According to r²SCAN, cristobalite-type boron arsenate (space group I-4) has a density of 3.63 g/cm³, an energy above competing phases of -60 meV/atom and a cohesive energy of 5.23 eV/atom. Experimentally, it has a density of 3.642 g/cm³ (tetragonal, calculated from X-ray cell).

According to r²SCAN, Ca5La3S8 (space group R-3m) has an energy of formation of -2.4 eV/atom.

At the r²SCAN level, chalcopyrite magnesium germanium arsenide shows a net moment of 0.0 μB/atom.

According to r²SCAN, ScNb2O6 (space group P21/c) (remark: the magnetic order is undecided) has a net moment of 0.1 μB/atom.

At the r2SCAN+rVV10 level, ZnCu2SiTe2Se2 (space group P1) shows a bulk modulus of 66 GPa.

According to r²SCAN, Co5TiSc4 (space group P4/mmm) has a bulk modulus of 111 GPa.

At the r2SCAN+rVV10 level, an ordered TeBrCl(010) slab (space group P1) shows a surface energy of 0.2 J/m2.

At the r²SCAN level, monoclinic sodium nickel oxide shows a bulk modulus of 132 GPa. In experiments on it, the bulk modulus is 119.6 GPa (monoclinic Jahn-Teller distorted layered, 290 K, high-pressure neutron powder diffraction).

At the r²SCAN level, Al2Sr2O5 (space group Ima2) shows a net moment of 0.0 μB/atom.

According to r2SCAN+rVV10, pyrite-type MgSe2 (space group Pa-3) has a bulk modulus of 57 GPa.

At the r2SCAN+U level, V2TiO4 (space group C2/m) shows a bulk modulus of 156 GPa.

At the r²SCAN level, Nb2LiO5 (space group P-1) shows a volume of 11 Å³/atom.

According to r²SCAN, Mn5Ge (space group Cmmm) (ISPIN = 1) has a bulk modulus of 267 GPa.

According to r2SCAN+U, Li2MnWO6 (space group R3) has a shear modulus of 115 GPa and a Young's modulus of 278 GPa.

According to r²SCAN, Al6TaTi (space group P4/mmm) has a shear modulus of 109 GPa and a Young's modulus of 254 GPa.

According to HSE, Sr5Br8Cl2 (space group P4/n) has a theoretical band gap of 5.7 eV.

According to r²SCAN, In5AgS8 (space group Pmma) (ISPIN = 1) has an energy of formation of -0.7 eV/atom.

According to G0W0 with spin-orbit coupling, SiAsS (space group P-1) has a theoretical band gap of 2.4 eV.

According to r²SCAN, a PtMg2Si(0001) slab (space group P63/mmc) has a work function of 2.1 eV.

According to r²SCAN, gahnite (zinc aluminate) has a volume of 9 Å³/atom. When it is measured, the volume is 9.44 Å³/atom (diffraction).

According to r2SCAN+DMFT at 600 K with J = 1.1 eV and a fixed double counting, paramagnetic, Ru3MnSi8 (space group C2/m) (j: 1.1, double counting: fixed, kelvin: 600) has a paramagnet's gap by DMFT of 0.0 eV, a paramagnet's largest lasting local moment along one axis by DMFT of 1.38 μB and a largest instantaneous local moment along one axis by DMFT of 2.18 μB.

At the r²SCAN level, a Cd5Au2Ca(103) slab (space group Immm) shows a work function of 3.9 eV.

At the r2SCAN+rVV10 level, HI3 (space group P21/c) shows a net moment of 0.0 μB/atom.

At the r²SCAN level, Mg3Ag7Hg2 (space group C2/m) shows a bulk modulus of 81 GPa.

According to PBEsol+DMFT at 600 K with a fixed double counting, Fe7Mn (space group I4/mmm) has a magnetic ions' share of the states at the poorer edge of the gap by DMFT, taken as 0 if there is no gap or a wide band sets it of 0.00 % and a mean lasting moment of the Mn atoms by DMFT of 3.06 μB.

According to r²SCAN, an Al2CoFe(100) slab (space group P4/mmm) has a surface energy of 2.1 J/m2.

According to r²SCAN, PbNiZr (space group F-43m) has an energy of formation of -0.5 eV/atom.

According to r²SCAN, wolframite-type ScNbO4 (space group P2/c) has a density of 4.80 g/cm³, an energy above competing phases of -54 meV/atom and a cohesive energy of 7.00 eV/atom.

According to r²SCAN, a Nb3Sr2Li2O10(100) slab (space group I4/mmm) has a surface energy of 1.0 J/m2.

According to r²SCAN, AlRb6Sb3 (space group P21/m) has a density of 3.67 g/cm³, an energy above competing phases of -28 meV/atom and a cohesive energy of 2.14 eV/atom.

At the r²SCAN level, Zn3Co (space group I4/mmm) shows a volume of 13 Å³/atom.

According to r²SCAN, a VMg2O4(110) slab (space group I41/amd) (remark: may be polar) has a surface energy of 1.8 J/m2.